First-principles data

According to DFT-r2SCAN, La2GeSiO7 [Cm] (lattice fixed to that of In2GeSiO7) has an average nearest-neighbour interatomic distance of 1.770 Å and a ⟨d⟩ from the La site to its 6 NNs of 2.358 Å.

In experiments on RuZr (Pm-3m), a = 3.25 Å (diffraction). According to DFT-PBE, B2 RuZr [Pm-3m] has an average nearest-neighbour interatomic distance of 2.834 Å, a unit-cell parameter a of 3.272 Å and a ⟨d⟩ from the Zr site to its 8 NNs of 2.834 Å.

According to DFT-PBEsol, Pd2GeSi [P21] (+2.4% biaxial strain in the (001) plane, other dimensions held) has an average nearest-neighbour interatomic distance of 2.525 Å, a smallest first-neighbour distance of palladium of 2.470 Å and a maximum distance from Pd to its first-shell neighbors of 3.185 Å.

At the DFT-PBE level, GeSiO4 [C2221] (remark: doubtful) shows an average nearest-neighbour interatomic distance of 1.667 Å.

According to DFT-PBE, SnGe6Pb [Pm] (ε_biax = +2% in the (100) plane, all other strains zero) has an average nearest-neighbour interatomic distance of 2.587 Å, a smallest first-neighbour distance of lead of 2.728 Å and a maximum distance from Pb to its first-shell neighbors of 2.798 Å.

At the rev-vdW-DF2 level, ScGe2SbTe5 [P3m1] (under uniaxial strain of +1.6% in the [1-100] direction, other dimensions fixed) shows an average nearest-neighbour interatomic distance of 2.931 Å, a smallest first-neighbour distance of antimony of 2.973 Å and a maximum distance from Sb to its first-shell neighbors of 3.277 Å.

At the DFT-PBEsol level, AlGaMn4B4 [Cmmm] (ε_biax = +2% in the (010) plane, all other strains zero) shows an average nearest-neighbour interatomic distance of 2.020 Å, a smallest first-neighbour distance of manganese of 2.152 Å and a maximum distance from Mn to its first-shell neighbors of 2.164 Å.

According to DFT-r2SCAN, TiS2 [Pca21] (lattice fixed to that of HfS2) has an average nearest-neighbour interatomic distance of 2.393 Å and a ⟨d⟩ from the Ti site to its 7 NNs of 2.604 Å.

According to DFT-PBEsol, KCuVN2 [P-4m2] (+2% uniaxial strain along [110], other dimensions held) has an average nearest-neighbour interatomic distance of 2.144 Å, a smallest first-neighbour distance of vanadium of 1.982 Å and a maximum distance from V to its first-shell neighbors of 1.982 Å.

At the DFT-PBEsol level, CoMgGeO4 [Imma] (ε_biax = +1% in the (010) plane, all other strains zero) shows an average nearest-neighbour interatomic distance of 1.938 Å, a smallest first-neighbour distance of oxygen of 1.869 Å and a maximum distance from O to its first-shell neighbors of 2.102 Å.

At the DFT-PBEsol level, a sheet of Sn3VS8 (in-plane strain: +3%, biaxial) shows an average nearest-neighbour interatomic distance of 2.476 Å, a thickness d from the bottommost to the topmost atom of 2.906 Å, a smallest first-neighbour distance of tin of 2.581 Å and a maximum distance from Sn to its first-shell neighbors of 2.602 Å.

At the DFT-PBEsol level, Ni3CoGe2Si2 [Pm] (under uniaxial strain of +3% in the [010] direction, other dimensions fixed) shows an average nearest-neighbour interatomic distance of 2.302 Å, a smallest first-neighbour distance of cobalt of 2.295 Å and a maximum distance from Co to its first-shell neighbors of 2.864 Å.

At the DFT-r2SCAN level, Pd2Pt2GeSi [Cm] (under uniaxial strain of +2.4% in the [010] direction, other dimensions fixed) shows an average nearest-neighbour interatomic distance of 2.464 Å, a smallest first-neighbour distance of palladium of 2.428 Å and a maximum distance from Pd to its first-shell neighbors of 3.089 Å.

According to DFT-PBEsol, a sheet of Sn2VS6 (in-plane strain: +1%, biaxial) has an average nearest-neighbour interatomic distance of 2.458 Å, a thickness d from the bottommost to the topmost atom of 2.990 Å, a smallest first-neighbour distance of tin of 2.539 Å and a maximum distance from Sn to its first-shell neighbors of 2.612 Å.

According to DFT-r2SCAN, GaScY2N4 [R-3m] (under uniaxial strain of -4.5% in the [1-100] direction, other dimensions fixed) has an average nearest-neighbour interatomic distance of 2.208 Å, a smallest first-neighbour distance of yttrium of 2.319 Å and a maximum distance from Y to its first-shell neighbors of 2.369 Å.

According to rev-vdW-DF2, GaB3N3P [P-6m2] (lattice fixed to that of AlB3N3P) has an average nearest-neighbour interatomic distance of 1.788 Å and a ⟨d⟩ from the Ga site to its 3 NNs of 1.788 Å.

At the DFT-PBEsol level, InP (strained +2.4% in shear between [110] and [001]) shows an average nearest-neighbour interatomic distance of 2.533 Å, a smallest first-neighbour distance of indium of 2.533 Å and a maximum distance from In to its first-shell neighbors of 2.551 Å.

At the DFT-r2SCAN level, a sheet of CdF2 shows an average nearest-neighbour interatomic distance of 2.256 Å, a thickness d from the bottommost to the topmost atom of 1.970 Å, a unit-cell parameter a of 3.515 Å and a ⟨d⟩ from the F site to its 3 NNs of 2.256 Å.

According to DFT-PBEsol, In3Y2Cd3 [P-6m2] (lattice fixed to that of Mg3Y2In3) has an average nearest-neighbour interatomic distance of 3.005 Å and a mean first-shell distance at the Cd site of 3.264 Å.

At the DFT-r2SCAN level, W2GeSi3 [P2/m] (strained +1.12% in shear between [001] and [010]) shows an average nearest-neighbour interatomic distance of 2.587 Å, a smallest first-neighbour distance of germanium of 2.637 Å and a maximum distance from Ge to its first-shell neighbors of 2.725 Å.

According to DFT-PBEsol, HgZn5Se5Te [P3m1] (lattice fixed to that of Cd5HgSe5Te) has an average nearest-neighbour interatomic distance of 2.619 Å and a ⟨d⟩ from the Zn site to its 4 NNs of 2.655 Å.

According to DFT-PBEsol, MoHfC2 [P4/mmm] (lattice fixed to that of HfTiC2) has an average nearest-neighbour interatomic distance of 2.231 Å and a ⟨d⟩ from the Mo site to its 6 NNs of 2.236 Å.

According to DFT (LDA), a sheet of SnTiS3Se (in-plane strain: +3%, biaxial) has an average nearest-neighbour interatomic distance of 2.473 Å, a thickness d from the bottommost to the topmost atom of 2.926 Å, a smallest first-neighbour distance of sulfur of 2.384 Å and a maximum distance from S to its first-shell neighbors of 2.725 Å.

At the DFT-PBEsol level, Zn3HgS2Te2 [P3m1] (ε_biax = -3% in the (0001) plane, all other strains zero) shows an average nearest-neighbour interatomic distance of 2.408 Å, a smallest first-neighbour distance of tellurium of 2.535 Å and a maximum distance from Te to its first-shell neighbors of 2.730 Å.

According to DFT-PBE, 3C-SiC (under uniaxial strain of +1.5% in the [110] direction, other dimensions fixed) has an average nearest-neighbour interatomic distance of 1.903 Å, a smallest first-neighbour distance of carbon of 1.903 Å and a maximum distance from C to its first-shell neighbors of 1.915 Å.

At the DFT-PBE level, SnSiGe2 [I-42d] (+2% uniaxial strain along [001], other dimensions held) shows an average nearest-neighbour interatomic distance of 2.517 Å, a smallest first-neighbour distance of germanium of 2.460 Å and a maximum distance from Ge to its first-shell neighbors of 2.685 Å.

At the DFT-PBEsol level, B2 LiAu (remark: doubtful) shows an average nearest-neighbour interatomic distance of 2.667 Å and a ⟨d⟩ from the Li site to its 8 NNs of 2.667 Å.

At the DFT-PBE level, HfZr2O6 [C2] (-3% uniaxial strain along [001], other dimensions held) shows an average nearest-neighbour interatomic distance of 1.957 Å, a smallest first-neighbour distance of oxygen of 1.956 Å and a maximum distance from O to its first-shell neighbors of 1.962 Å.

At the DFT-PBEsol level, Ni2Pt4Ge3 [Amm2] (under uniaxial strain of +1% in the [001] direction, other dimensions fixed) shows an average nearest-neighbour interatomic distance of 2.455 Å and a smallest first-neighbour distance of germanium of 2.380 Å.

At the DFT-PBEsol level, Rb2Pd3S4 [Fmmm] (on the lattice of Rb2Pt3S4) shows an average nearest-neighbour interatomic distance of 2.592 Å and a ⟨d⟩ from the Pd site to its 4 NNs of 2.352 Å.

According to DFT-PBEsol, TiOHCl [Pmm2] (ε_biax = +1.6% in the (001) plane, all other strains zero) has an average nearest-neighbour interatomic distance of 1.657 Å, a smallest first-neighbour distance of hydrogen of 0.994 Å and a maximum distance from H to its first-shell neighbors of 0.994 Å.

At the DFT-PBEsol level, Pb3Y [Pm-3m] (lattice fixed to that of CaPb3) shows an average nearest-neighbour interatomic distance of 3.435 Å and a ⟨d⟩ from the Y site to its 12 NNs of 3.435 Å.